La2NiZnO6 (space group R-3), (11-20) facet, slab thickness = 8.2 Å; LDA; ionization potential 6.32 eV
HfFePd6 (space group P63/mmc); MS-B86bl; N(E) within ~0.4 eV of EF 0.563 states/eV per atom; degree of spin polarisation around EF -21.06 %; maximum local spin moment 3.536 μB
La4Rh (space group I41/amd), neutral lanthanum on the rhodium site, supercell of 30 atoms, under rhodium-rich conditions; optB88-vdW (remark: doubtful: it includes the strain energy of another functional's geometry); E_f 3.67 eV
Rh3GeBi2 (space group Cmc21), (100) facet, slab thickness = 5.8 Å; rev-vdW-DF2; WF 4.29 eV
Mg3Pb3P2TeO14 (space group P321), antimony substituting for phosphorus, 1 out of 4; HSE06; calculated largest spacing between adjacent energy levels near the Fermi level 4.240 eV; calculated gap between the highest occupied and lowest unoccupied levels 4.240 eV; vs lab value: undoped Mg3Pb3P2TeO14 (trigonal, P321): band gap 4.96 eV
Ag5Ga4 (space group I4/mmm); PBEsol; enthalpy of formation 0.02 eV atom⁻¹
Nb7Au (space group P4/mmm), Ta substituting for Nb (site 3 of 3), 1 in 28; SOGGA; substitution energy E_sub 0.00 eV
Zr2Pt3PdSi4 (space group P-4m2), neutral zirconium self-interstitial, 40-atom supercell; r²SCAN+rVV10; N(E) within ~0.4 eV of EF 0.395 states/eV per atom
MgPd2Ga (space group P4/mmm), neutral H interstitial, 32-atom cell; BEEF-vdW; N(E) within ~0.4 eV of EF 0.337 states/eV per atom
CuAsO4 (space group C2/c); r2SCAN; calculated largest spacing between adjacent energy levels near the Fermi level 2.731 eV; calculated gap between the highest occupied and lowest unoccupied levels 1.310 eV
Ni7Cu2 (space group P-31m); SevenNet-l3i5 (machine-learned potential); min. optical phonon freq. at Γ (imag. as negative) 96.90 cm-1
BaMgGa (space group P4/nmm), Si substituting for Ga, 1 in 8; LDA; N(E) within ~0.4 eV of EF 0.665 states/eV per atom
PtTa2S4Se2 (space group C2/m), nanosheet, 1L; r²SCAN+D3(BJ); enthalpy of formation -0.89 eV atom⁻¹
Eu3Bi2S4F4 (space group I4/mmm); HSE06+D3(BJ); net spin moment 1.59 μB per atom; vs lab value: saturation moment per atom 1.291 μB (polycrystal, saturation value of a Brillouin fit to M(H) at 5 K)
TaVP2O10 (space group P4mm); optB88-vdW; atomic volume 11.7 A^3/atom
triiron silicide (space group P63/mmc), (0001) facet, slab thickness = 6.1 Å; rVV10; WF 5.04 eV
L12 Ni3Ge (space group Pm-3m); TPSS; N(E) within ~0.4 eV of EF 0.670 states/eV per atom
Ta4CoAl (space group P4/mcc); PBEsol; K0 203 GPa
ordered Hf0.5Ti0.5B2 (space group I-4m2), niobium substituting for titanium, 1 out of 9; r²SCAN+rVV10+SOC; calculated gap between the highest occupied and lowest unoccupied levels 0.000 eV
TiTaCN (space group R3m), (11-20) surface, 7.7 Å film; SevenNet-l3i5 (machine-learned potential); surface energy γ 2.58 J m⁻²
BaGa5, (10-10) film, about 8 Å thick, with Pt for the outermost Ga; PBEsol (remark: doubtful); N(E) within ~0.2 eV of EF 0.495 states/eV per atom
CaCu4Zn4 (space group I4/m), (101) surface, 11.4 Å film; HSE06; calculated band gap Eg 0.00 eV
CdHgZn6Te8 (space group Cm); r2SCAN; enthalpy of formation -0.50 eV atom⁻¹
MnCo2PdNi4 (space group Pmmm); r2SCAN; net spin moment 1.31 μB per atom
TaNb2WS8 (space group Imm2), neutral tungsten on the niobium site, 24-atom supercell; MS-B86bl (remark: doubtful: the cells may differ in a second way, such as a distortion that only some of them made, so their differences needn't come from the stated change); N(E) within ~0.4 eV of EF 0.476 states/eV per atom
YScCTe (space group P63mc), (11-20) facet, slab thickness = 7.3 Å; PBEsol; conduction band minimum below the vacuum level 3.21 eV
Sc3Cu2Ga9 (space group Immm); TM; N(E) within ~0.4 eV of EF 0.338 states/eV per atom
PbTe2 (space group I4/mcm), Br substituting for Te, 1 in 16; HSE06; N(E) within ~0.4 eV of EF 0.158 states/eV per atom
SrIn5 (space group Cmmm); HSE06 (remark: doubtful: it includes the strain energy of another functional's geometry); enthalpy of formation -0.23 eV atom⁻¹
Sr2PdAuIn4 (space group Amm2); MACE-MPA-0 (machine-learned potential); min. optical phonon freq. at Γ (imag. as negative) 51.88 cm-1
CaZn2Al2 (space group P4/nmm), (110) facet, slab thickness = 8.3 Å; r²SCAN+D3(BJ); surface energy γ 1.31 J m⁻²
Co3Al4 (space group R-3m), (10-11) facet, slab thickness = 10.2 Å; PBEsol; N(E) within ~0.2 eV of EF 0.627 states/eV per atom; degree of spin polarisation around EF -7.72 %; maximum local spin moment 0.828 μB